Calculated properties

1. YCuS₂ (C2/m, #12), in the YCuSe₂ lattice: PBEsol polycrystalline shear wave velocity 2.759 km/s, elastic Debye temperature θD 322.4 K
2. In2CaF4 (I4/mmm): HSE06 calculated electronic band gap 1.82 eV
3. PuNTe (P4/nmm, #129): r²SCAN+D3(BJ) net magnetic moment μ 1.16 Bohr magnetons per atom
4. NbRh₂ (Fd3̄m, #227): PET-OMat-S (machine-learned potential) ΔHf -0.20 eV per atom
5. TaW₂Se₄Te₂ (P3m1, #156): HSE06 (remark: doubtful: it includes the strain energy of another functional's geometry) ΔHf -0.49 eV per atom
6. Sr4GeSeBr2 (P2/m): PBEsol Hill shear modulus 16.27 GPa, aggregate Young's modulus Y (VRH) 40.40 GPa, Poisson's ratio (Voigt–Reuss–Hill average) 0.242, aggregate compressional wave velocity VP 3.355 km/s, polycrystalline shear wave velocity 1.958 km/s, elastic Debye temperature θD 202.8 K
7. Ta (Fd3̄m, #227): LDA density of states within about 0.2 eV of the Fermi energy 0.991 states/eV per atom
8. MnGaAl (P4₂/mmc, #131): BEEF-vdW polycrystalline shear wave velocity 3.591 km/s, elastic Debye temperature θD 467.6 K
9. Pt3TeSSe4 (P3m1): PET-MAD-S 1.6 (machine-learned potential) (remark: doubtful: it includes the strain energy of another functional's geometry) ΔHf -0.43 eV per atom
10. Ba₃HfGeO₇ (I4mm, #107): vdW-DF-cx calculated electronic band gap 2.48 eV
11. Cu3GeTe4 (I-42m): PBEsol volume per atom 25.5 A^3/atom
12. In3Ga2P4As (I-4m2), at 6 GPa: B1WC calculated min. direct gap 1.813 eV
13. Cd₂LaRh (Cmcm, #63), in the Mg₂LaRh lattice: PBEsol mean nearest-neighbour distance 2.826 Å, average Cd-site bond length (12 nearest neighbors) 3.186 Å
14. C₈H₁₀ (Pbca, #61), (100)-plane biaxial strain: -4.5%: LDA strain energy Es 1.686 meV atom⁻¹, mean biaxial stress (tension positive) -0.767 GPa
15. MnO (Cm), at 2 GPa: rigid-ion Morse (force field) (remark: doubtful: it relaxed to a cell whose proportions differ from the given one's by over 8%) volume per atom 13.7 A^3/atom; vs measured: MnO (Fm-3m) at ambient pressure: volume = 10.97 Å³/atom (diffraction)
16. MnCu₂ (P2₁/m, #11): PBEsol volume per atom 11.8 A^3/atom